[r2SCAN+rVV10] Cs2KCuO2 [P42/mnm]: volume per atom = 25 Å³/atom
[DFT-r2SCAN] SrRu2 [Fd-3m]: maximum on-site magnetic moment = 1.15 μ_B, magnetization = 0.45 T, magnitude of the spin polarisation of the Fermi-level density of states = 13 %, E(lowest non-FM order) − E(FM) = 60.6 meV per magnetic atom
[DFT-r2SCAN] BaCu4As2 [R-3m]: bandwidth of hyperbolic dispersion = 0.00 eV, chroma C* = 5, CIE 1976 lightness (L*) = 74, a* value = 1, CIELAB yellow-blue coordinate b* = 5, minimum ħω_p over polarizations = 2.64 eV
[r2SCAN+rVV10] Cs2Pb2O3 [Cmcm]: pressure derivative of the average refractive index (dn/dP) = 34.62 10⁻³ per GPa, stress-optical constant C_max = 40.2 per TPa, maximum acousto-optic figure of merit M2 for longitudinal waves = 69.62 10⁻¹⁵ s³/kg, Brillouin figure (n⁷p²/ρv)_max = 483.9 10⁻⁹ m² s/kg
[DFT-r2SCAN] BiTiSbO6 [P-31c]: volume per atom = 13 Å³/atom
[r2SCAN+rVV10] ZnHBr [P212121]: total magnetic moment per atom = 0.0 μB/atom
[DFT-PBEsol] NaIrH3 [Pm-3m]: phonon-limited resistivity along the most conductive direction at room temperature = 1.34 μΩ-cm, ratio of the largest to the smallest principal resistivity = 1.00, phonon contribution to the electrical resistivity at 77 K (Ziman formula) = 0.10 μΩ-cm, temperature coefficient of resistivity (TCR) due to electron-phonon scattering at room temperature = 0.67 % per K, Drude scattering time τ at room temperature = 80.5 fs, plasma frequency (PBEsol) = 6.74 eV
[PBEsol, harmonic] zircon-type ScVO4: lowest zone-centre optic phonon wavenumber calculated with PBEsol (negative when imaginary) = 99 1/cm, highest zone-centre vibrational frequency in PBEsol neglecting LO–TO splitting = 923 1/cm, lowest cell-doubling zone-boundary phonon frequency from PBEsol (imaginary frequencies given as negative) = 79 1/cm, PBEsol minimum phonon frequency ω_min (negative if imaginary, otherwise set to 0) = 0 1/cm, PBEsol highest phonon frequency ω_max = 969 1/cm, ⟨ωph⟩ from PBEsol = 392 1/cm; vs observed: highest zone-centre phonon = 914.2 cm⁻¹ (powder, Raman)
[DFT-r2SCAN] SrPdH2 [P4/mmm]: volume per atom = 14 Å³/atom
[DFT-HSE06] KSr2Ta3O10 [Amm2]: volume per atom = 15 Å³/atom
[DFT-HSE06] HgZnI4 [P-4m2]: computed minimum vertical gap between the valence and conduction bands = 2.50 eV, computed electronic band gap Eg with SOC included = 2.16 eV
[r2SCAN, of the electrons alone] K6PdTe2 [P-62m]: refractive index anisotropy (Δn) = 0.005, refractive index = 2.144